Hf3CN2 (space group No. 123), zirconium-on-hafnium substitution (ZrHf) (next to 2 C and 4 N), 1 out of 24 by r2SCAN => lattice constant a 3.228 Å, lattice constant c 13.72 Å, mean distance from the doped site to its 6 nearest neighbours 2.307 Å, change in volume per atom 0.183 %
ordered Ga0.4Al0.6As(010) (space group No. 8), thickness t = 6.0 Å by HSE03 => electron affinity 4.8 eV
Ru (space group No. 225), substitutional palladium atom (PdRu), 1 out of 27 by PBEsol => density of states within about 0.4 eV of the Fermi level 1.017 states/eV per atom
Al4CoRh2 (space group No. 123) by PBEsol => density of states within about 0.4 eV of the Fermi level 0.464 states/eV per atom
orthorhombic MgGeN2 (space group Pna21), Pt substituting for Mg, 1 in 8 by vdW-DF3-opt1 (remark: doubtful) => computed widest gap near the Fermi level 0.690 eV [measured: MgGeN2 (Pna21): band gap 4.28 eV (film, optical transmittance)]
In2PtIrMg4(11-20) (space group No. 187), thickness t = 9.2 Å by PBEsol => work function 4.2 eV
RuAsO4 (space group I41md), H substituting for O (next to 2 As and 1 Ru), 1 in 16 by r2SCAN => density of states within about 0.4 eV of the Fermi level 0.365 states/eV per atom
ordered Mg0.4Cd0.6S0.2Te0.8(010) (space group No. 8), thickness t = 9.0 Å by HSE06 => electron affinity 3.4 eV
PdRh8 (space group No. 139), neutral palladium antisite on the rhodium site (PdRh) (next to 2 Pd and 10 Rh), supercell size: 27 atoms, chemical potential limit: Rh-rich by PET-MAD-S 1.6 (machine-learned potential) => defect formation energy 0.0 eV
Ti3Cu2Al (space group P4/mmm) by r2SCAN => density of states within about 0.4 eV of the Fermi level 0.998 states/eV per atom
YMgGe (space group No. 139) by WC (remark: doubtful: it includes the strain energy of another functional's geometry) => energy of formation -0.7 eV per atom
Ni5Pt4Mn(101) (space group No. 83), thickness t = 9.2 Å by PBEsol => net moment 0.8 μB per atom